Crystal & Symmetry & Method & Result & expt. \\
\hline
palladium chromium oxide PdCrO₂ & R3̄m, No. 166 & RPBE & local spin moment on Cr 2.29 μ_B & ordered moment 2.2 μB (delafossite, single crystal, for Cr, 2 K, single-crystal neutron diffraction) \\
benitoite-type BaTiSi₃O₉ & - & vdW-DF2 & elastic stiffness coefficient c33 198 GPa; elastic stiffness coefficient c44 53.4 GPa; elastic stiffness coefficient c66 57.5 GPa & - \\
alpha-Na₃PS₄ & - & r2SCAN meta-GGA & formation energy per atom -1.1 eV per atom & - \\
LaV₂Al₂₀ intermetallic & Fd3̄m, No. 227 & HSE06+D3 & Debye characteristic temperature 607 K & Debye temperature 430 K (CeCr2Al20-type cubic, powder, calorimetric, heat capacity) \\